Relaxed structures from a DFT study of interstitial Ni in PbTiO3 (P4mm)

They can include metastable forms and reference structures, such as a clean host or a free molecule. Learned potentials proposed many of the starting structures, and made any amorphous part.

A periodic cell (1 Ni, 36 O, 12 Pb and 12 Ti atoms, charge +3, net moment 1 μB), relaxed in DD-RSH-CAM:
61
Lattice="7.6846 -3.8423 4.4826 3.8423 7.6846 -4.4826 -3.8423 7.6846 4.4826" pbc="T T T"
O 3.843 5.862 -2.611
Ni 3.844 7.685 -2.581
Ti 5.839 5.685 -2.251
O 1.878 1.89 -0.682
O 1.823 5.639 -0.53
O 5.873 5.626 -0.542
O 1.815 9.719 -0.53
Pb 0.029 3.81 0.123
Pb 7.67 3.823 0.12
Pb 0.01 7.685 0.137
Pb 7.691 7.675 0.122
Pb 3.83 11.523 0.117
Pb -0.006 11.556 0.084
Pb 3.864 3.843 0.179
Pb 3.82 7.642 0.325
O 5.783 0.036 1.639
O 5.753 7.654 1.648
O 3.828 9.603 1.629
O 7.698 1.945 1.726
O 5.746 3.819 1.729
O 7.701 5.72 1.725
O 0.011 5.769 1.71
O 3.834 5.759 1.701
O 1.94 7.682 1.686
O 0.004 9.6 1.688
O 1.899 11.553 1.701
O 3.826 1.875 1.762
O 1.889 3.819 1.791
O 1.825 0.003 1.886
O 0.005 1.821 1.891
O 9.704 3.841 1.881
Ti 5.749 9.588 2.029
Ti 1.891 9.623 2.124
Ti 9.525 1.843 2.246
Ti 5.773 1.914 2.189
Ti 5.781 5.728 2.159
Ti 1.891 5.76 2.177
Ti 9.527 5.833 2.248
Ti 2.002 1.991 2.288
O 5.827 9.669 3.74
O 5.817 -1.942 3.773
O -1.971 5.818 3.8
O 1.929 9.622 3.836
O 5.801 1.868 3.901
O 1.907 5.824 3.893
O 5.798 5.784 3.868
O 2.006 1.982 4.001
Pb 3.872 3.879 4.521
Pb -0.017 7.725 4.581
Pb 3.81 7.704 4.576
O 5.787 -0.03 6.196
O 3.857 1.946 6.173
O 5.707 3.849 6.191
O 1.973 3.87 6.172
O -0.023 5.812 6.167
O 3.853 5.757 6.159
O 5.794 7.719 6.174
Ti 1.899 5.827 6.548
Ti 5.809 1.896 6.574
Ti 5.806 5.807 6.574
Pb 3.811 3.836 8.031

A periodic cell (1 Ni, 36 O, 12 Pb and 12 Ti atoms, charge +2), relaxed in DD-RSH-CAM:
61
Lattice="7.6846 -3.8423 4.4826 3.8423 7.6846 -4.4826 -3.8423 7.6846 4.4826" pbc="T T T"
O 3.845 5.835 -2.643
Ni 3.844 7.682 -2.647
Ti 5.809 5.711 -2.252
O 1.877 1.891 -0.71
O 1.854 5.666 -0.55
O 5.84 5.666 -0.543
O 1.854 9.685 -0.54
Pb 0.036 3.802 0.146
Pb 0.022 7.683 0.145
Pb 7.686 7.665 0.14
Pb 3.825 11.523 0.136
Pb 0.013 11.582 0.112
Pb 3.857 3.842 0.198
Pb 7.691 3.837 0.151
Pb 3.815 7.643 0.307
O 5.774 0.03 1.64
O 7.697 1.934 1.711
O 5.756 3.825 1.733
O 7.703 5.726 1.724
O 0.011 5.755 1.698
O 1.915 7.681 1.737
O 5.772 7.658 1.695
O 0.008 9.613 1.678
O 3.827 9.615 1.686
O 1.902 11.554 1.706
O 1.85 0.003 1.846
O 3.824 1.892 1.755
O 1.891 3.818 1.78
O 9.68 3.841 1.847
O 3.833 5.743 1.755
O 0.005 1.843 1.85
Ti 5.749 9.59 2.051
Ti 5.772 1.916 2.179
Ti 9.555 1.871 2.226
Ti 5.78 5.738 2.182
Ti 1.897 5.759 2.201
Ti 9.558 5.806 2.237
Ti 1.897 9.624 2.153
Ti 1.968 1.964 2.275
O 5.823 -1.956 3.757
O -1.971 5.816 3.787
O 5.839 9.68 3.76
O 5.801 1.872 3.889
O 1.888 5.795 3.913
O 5.808 5.776 3.891
O 1.909 9.638 3.863
O 1.969 1.952 3.987
Pb 3.862 3.859 4.531
Pb -0.05 7.725 4.613
Pb 3.821 7.714 4.596
O 3.857 1.938 6.14
O 1.957 3.863 6.141
O 3.851 5.76 6.127
O 5.778 -0.031 6.184
O 5.734 3.847 6.156
O -0.026 5.799 6.167
O 5.783 7.719 6.151
Ti 1.894 5.816 6.529
Ti 5.807 5.807 6.542
Ti 5.804 1.895 6.559
Pb 3.827 3.869 8.102

A periodic cell (1 Ni, 36 O, 12 Pb and 12 Ti atoms, charge +1, net moment 1 μB), relaxed in DD-RSH-CAM with forces of up to 0.14 eV/Å left:
61
Lattice="7.6846 -3.8423 4.4826 3.8423 7.6846 -4.4826 -3.8423 7.6846 4.4826" pbc="T T T"
O 3.843 5.703 -2.622
Ni 3.842 7.679 -2.582
Ti 5.801 5.718 -2.26
O 1.862 1.88 -0.693
O 1.85 5.676 -0.558
O 5.841 5.68 -0.556
O 1.853 9.676 -0.551
Pb 0.022 7.685 0.137
Pb 7.682 7.672 0.131
Pb 3.829 11.516 0.128
Pb 0.02 3.805 0.169
Pb 7.704 3.841 0.178
Pb 3.861 3.852 0.174
Pb 0.01 11.578 0.151
Pb 3.823 7.662 0.295
O 5.743 0.01 1.653
O 3.844 1.935 1.722
O 7.682 1.896 1.69
O 1.933 3.84 1.743
O 5.78 3.84 1.726
O 0.005 5.744 1.701
O 3.847 5.761 1.731
O 7.693 5.773 1.703
O 1.918 7.685 1.717
O 5.763 7.68 1.684
O 0.002 9.625 1.692
O 3.837 9.598 1.687
O 1.938 11.533 1.7
O 1.977 0.002 1.855
O 0.003 1.97 1.863
O 9.548 3.839 1.866
Ti 5.765 9.608 2.068
Ti 5.775 1.916 2.162
Ti 9.562 1.877 2.222
Ti 1.959 1.957 2.243
Ti 1.903 5.76 2.179
Ti 5.791 5.755 2.17
Ti 9.567 5.803 2.23
Ti 1.902 9.626 2.158
O 5.828 -1.983 3.773
O -1.987 5.825 3.798
O 5.848 9.684 3.783
O 5.798 1.888 3.869
O 1.973 1.958 3.949
O 1.899 5.781 3.888
O 5.809 5.779 3.877
O 1.911 9.634 3.865
Pb 3.857 3.85 4.558
Pb -0.049 7.714 4.644
Pb 3.821 7.7 4.608
O 3.853 1.923 6.104
O 5.764 3.846 6.119
O 1.924 3.85 6.099
O 3.841 5.77 6.093
O 5.748 7.695 6.149
O 5.751 -0.007 6.173
O -0.009 5.757 6.153
Ti 1.902 5.786 6.54
Ti 5.782 1.908 6.566
Ti 5.784 5.789 6.555
Pb 3.832 3.863 8.309

A periodic cell (1 Ni, 36 O, 12 Pb and 12 Ti atoms), relaxed in DD-RSH-CAM with forces of up to 0.16 eV/Å left:
61
Lattice="7.6846 -3.8423 4.4826 3.8423 7.6846 -4.4826 -3.8423 7.6846 4.4826" pbc="T T T"
O 3.809 5.738 -2.655
Ni 4.071 7.671 -2.423
Ti 5.775 5.774 -2.279
O 1.846 1.858 -0.663
O 5.816 5.711 -0.571
O 1.844 5.75 -0.59
O 1.852 9.61 -0.58
Pb 7.665 3.851 0.147
Pb 0.008 7.684 0.139
Pb 7.69 7.668 0.136
Pb 3.818 11.519 0.141
Pb 0.011 3.85 0.175
Pb 3.843 3.854 0.177
Pb 0.002 11.528 0.157
Pb 3.809 7.665 0.266
O 5.712 -0.007 1.664
O 7.655 1.852 1.658
O 3.878 2.006 1.682
O 1.905 3.852 1.7
O 5.81 3.857 1.715
O 3.842 5.749 1.718
O -0.007 5.763 1.704
O 7.674 5.827 1.679
O 1.912 7.685 1.715
O 5.742 7.696 1.683
O -0.016 9.605 1.692
O 3.833 9.624 1.693
O 1.897 11.523 1.673
O -0.018 1.936 1.835
O 9.385 3.841 1.761
O 2.218 0.009 1.891
Ti 5.776 1.926 2.149
Ti 1.896 9.63 2.149
Ti 5.764 9.608 2.078
Ti 1.945 1.909 2.223
Ti 9.584 1.945 2.183
Ti 9.596 5.74 2.194
Ti 1.905 5.751 2.168
Ti 5.799 5.767 2.153
O 5.817 -1.991 3.796
O -2.001 5.838 3.832
O 5.835 9.674 3.798
O 5.8 1.9 3.861
O 1.979 1.965 3.934
O 1.907 5.756 3.878
O 5.812 5.787 3.865
O 1.895 9.623 3.856
Pb 3.847 3.834 4.568
Pb 0.02 7.716 4.631
Pb 3.849 7.698 4.631
O 3.853 1.913 6.123
O 1.959 3.835 6.103
O 5.735 3.843 6.141
O 0.02 5.678 6.138
O 3.837 5.772 6.11
O 5.769 -0.002 6.178
O 5.754 7.689 6.155
Ti 5.764 1.907 6.597
Ti 1.896 5.766 6.558
Ti 5.76 5.781 6.584
Pb 3.802 3.853 8.505

A periodic cell (1 Ni, 36 O, 12 Pb and 12 Ti atoms, net moment 2 μB), relaxed in DD-RSH-CAM with forces of up to 0.16 eV/Å left:
61
Lattice="7.6846 -3.8423 4.4826 3.8423 7.6846 -4.4826 -3.8423 7.6846 4.4826" pbc="T T T"
O 3.77 5.704 -2.619
Ni 3.836 7.68 -2.584
Ti 5.806 5.713 -2.144
O 1.842 1.875 -0.701
O 1.836 5.674 -0.55
O 1.844 9.67 -0.544
O 5.819 5.693 -0.349
Pb 0.014 7.692 0.131
Pb 7.666 7.65 0.123
Pb 0.022 3.805 0.176
Pb 3.885 3.868 0.167
Pb 7.693 3.857 0.168
Pb 3.808 11.537 0.164
Pb 0.021 11.596 0.191
Pb 3.833 7.646 0.286
O 5.77 0.018 1.648
O 7.684 1.896 1.668
O 3.861 1.959 1.73
O 1.924 3.848 1.725
O 5.794 3.829 1.726
O -0.003 5.749 1.694
O 3.832 5.763 1.72
O 7.711 5.781 1.703
O 1.919 7.673 1.696
O 5.767 7.689 1.673
O -0.015 9.599 1.689
O 3.847 9.583 1.687
O 1.926 11.464 1.689
O 1.974 0.077 1.853
O -0.001 1.975 1.879
O 9.55 3.85 1.879
Ti 5.767 9.612 2.049
Ti 5.793 5.751 2.11
Ti 5.786 1.911 2.156
Ti 9.567 1.872 2.22
Ti 1.894 5.756 2.168
Ti 9.574 5.806 2.235
Ti 1.9 9.621 2.155
Ti 1.969 1.961 2.252
O 5.844 -1.987 3.77
O -1.992 5.831 3.789
O 5.808 5.774 3.825
O 5.851 9.69 3.766
O 5.819 1.884 3.866
O 1.905 5.779 3.877
O 1.914 9.637 3.867
O 1.982 1.964 3.965
Pb 3.859 3.855 4.534
Pb 3.837 7.701 4.589
Pb -0.074 7.7 4.686
O 3.86 1.915 6.09
O 1.942 3.844 6.087
O 5.754 3.84 6.101
O 0.055 5.763 6.137
O 3.848 5.768 6.061
O 5.725 7.677 6.15
O 5.754 -0.004 6.176
Ti 1.907 5.789 6.531
Ti 5.777 5.78 6.549
Ti 5.776 1.905 6.556
Pb 3.822 3.859 8.291

A periodic cell (1 Ni, 36 O, 12 Pb and 12 Ti atoms, net moment 2 μB), relaxed in DD-RSH-CAM:
61
Lattice="7.6846 -3.8423 4.4826 3.8423 7.6846 -4.4826 -3.8423 7.6846 4.4826" pbc="T T T"
O 3.844 5.707 -2.612
Ni 3.841 7.679 -2.592
Ti 5.807 5.715 -2.26
O 1.864 1.877 -0.689
O 1.848 5.67 -0.548
O 5.844 5.673 -0.548
O 1.848 9.681 -0.541
Pb 0.018 7.688 0.143
Pb 7.687 7.669 0.134
Pb 3.825 11.526 0.131
Pb 0.02 3.797 0.18
Pb 3.861 3.843 0.18
Pb 7.708 3.834 0.182
Pb 0.006 11.585 0.16
Pb 3.821 7.662 0.302
O 5.746 0.015 1.648
O 3.843 1.931 1.723
O 7.684 1.897 1.693
O 1.932 3.831 1.745
O 5.78 3.834 1.722
O 0.006 5.738 1.7
O 3.846 5.758 1.725
O 7.693 5.765 1.705
O 1.917 7.683 1.716
O 5.762 7.672 1.678
O 0.005 9.633 1.691
O 3.836 9.6 1.679
O 1.938 11.542 1.702
O 1.973 0.004 1.863
O 0.002 1.966 1.873
O 9.55 3.837 1.874
Ti 5.766 9.609 2.057
Ti 5.773 1.914 2.157
Ti 9.561 1.872 2.225
Ti 1.961 1.96 2.245
Ti 1.9 5.761 2.176
Ti 5.785 5.757 2.165
Ti 9.561 5.807 2.232
Ti 1.906 9.623 2.155
O 5.831 -1.988 3.771
O -1.99 5.83 3.804
O 5.853 9.691 3.785
O 5.798 1.886 3.872
O 1.897 5.786 3.898
O 5.808 5.781 3.882
O 1.912 9.635 3.875
O 1.974 1.961 3.959
Pb 3.859 3.858 4.552
Pb -0.052 7.712 4.646
Pb 3.82 7.703 4.601
O 3.853 1.92 6.093
O 5.772 3.849 6.109
O 1.921 3.858 6.087
O 3.841 5.782 6.082
O 5.748 7.703 6.149
O 5.75 -0.018 6.173
O -0.012 5.766 6.152
Ti 1.906 5.782 6.528
Ti 5.785 5.784 6.547
Ti 5.779 1.911 6.558
Pb 3.834 3.856 8.286

A periodic cell (36 O, 12 Pb and 12 Ti atoms), relaxed in DD-RSH-CAM:
60
Lattice="7.6846 -3.8423 4.4826 3.8423 7.6846 -4.4826 -3.8423 7.6846 4.4826" pbc="T T T"
Pb 3.848 7.687 -4.31
O 3.849 5.757 -2.778
Ti 5.769 5.764 -2.316
O 1.928 1.92 -0.612
O 1.935 5.77 -0.616
O 5.778 5.762 -0.611
O 1.938 9.593 -0.611
Pb 0.007 3.839 0.176
Pb 3.849 3.84 0.176
Pb 7.684 3.845 0.179
Pb -0.001 7.682 0.177
Pb 3.831 7.688 0.171
Pb 7.684 7.687 0.179
Pb 0.004 11.53 0.177
Pb 3.851 11.53 0.179
O 1.924 -0.002 1.704
O 5.763 0 1.708
O 0.004 1.919 1.7
O 3.844 1.921 1.701
O 7.688 1.913 1.707
O 1.925 3.843 1.704
O 5.765 3.841 1.702
O 9.611 3.84 1.703
O 0 5.762 1.703
O 3.846 5.759 1.706
O 7.69 5.758 1.706
O 1.928 7.683 1.7
O 5.77 7.684 1.712
O 0.005 9.601 1.706
O 3.849 9.601 1.709
O 1.927 11.524 1.707
Ti 1.928 1.919 2.163
Ti 5.77 1.922 2.167
Ti 9.61 1.922 2.161
Ti 1.925 5.76 2.167
Ti 5.764 5.766 2.17
Ti 9.609 5.763 2.166
Ti 1.923 9.607 2.168
Ti 5.766 9.602 2.174
O 5.772 -1.918 3.877
O 1.933 1.919 3.869
O 5.767 1.921 3.873
O -1.912 5.757 3.874
O 1.924 5.76 3.873
O 5.767 5.761 3.877
O 1.927 9.605 3.875
O 5.772 9.597 3.881
Pb 3.845 3.841 4.663
Pb 0.008 7.683 4.656
Pb 3.849 7.681 4.662
O 5.77 -0.002 6.188
O 3.844 1.918 6.186
O 1.925 3.842 6.192
O 5.762 3.842 6.191
O 0.005 5.758 6.186
O 3.844 5.765 6.189
O 5.768 7.683 6.183
Ti 5.769 5.762 6.648
Ti 5.767 1.917 6.65
Ti 1.929 5.763 6.654

A periodic cell (1 Ni, 36 O, 12 Pb and 12 Ti atoms, net moment 2 μB), relaxed in HSE06:
61
Lattice="7.6846 -3.8423 4.4826 3.8423 7.6846 -4.4826 -3.8423 7.6846 4.4826" pbc="T T T"
O 3.789 5.709 -2.65
Ni 3.823 7.696 -2.549
Ti 5.796 5.724 -2.163
O 1.84 1.874 -0.68
O 1.854 5.685 -0.542
O 1.855 9.662 -0.538
O 5.806 5.698 -0.372
Pb 0.03 3.811 0.147
Pb 7.684 3.849 0.141
Pb 0.013 7.694 0.119
Pb 7.674 7.653 0.119
Pb 3.876 3.856 0.167
Pb 3.813 11.537 0.153
Pb 0.022 11.587 0.155
Pb 3.832 7.645 0.256
O 5.774 0.015 1.65
O 3.855 1.942 1.735
O 7.688 1.903 1.667
O 1.924 3.841 1.732
O 5.791 3.827 1.728
O -0.002 5.749 1.698
O 3.836 5.749 1.728
O 7.711 5.776 1.695
O 1.907 7.677 1.699
O 5.781 7.688 1.68
O -0.016 9.601 1.692
O 3.848 9.594 1.69
O 1.924 11.485 1.688
O 1.971 0.056 1.823
O -0.002 1.993 1.844
O 9.525 3.849 1.845
Ti 5.795 5.752 2.113
Ti 5.764 9.608 2.058
Ti 1.952 1.94 2.248
Ti 5.786 1.909 2.16
Ti 9.583 1.891 2.216
Ti 1.899 5.76 2.17
Ti 9.585 5.79 2.226
Ti 1.903 9.631 2.152
O 5.845 -1.99 3.791
O -1.991 5.827 3.808
O 5.804 5.772 3.844
O 5.854 9.691 3.79
O 5.816 1.886 3.885
O 1.91 5.78 3.894
O 1.916 9.638 3.878
O 1.972 1.95 3.976
Pb 3.863 3.856 4.528
Pb 3.837 7.705 4.58
Pb -0.065 7.702 4.654
O 3.859 1.927 6.108
O 1.956 3.842 6.11
O 5.742 3.841 6.123
O 0.04 5.765 6.149
O 3.847 5.751 6.08
O 5.732 7.686 6.147
O 5.754 -0.007 6.173
Ti 1.9 5.788 6.537
Ti 5.778 1.902 6.56
Ti 5.778 5.788 6.555
Pb 3.824 3.857 8.308
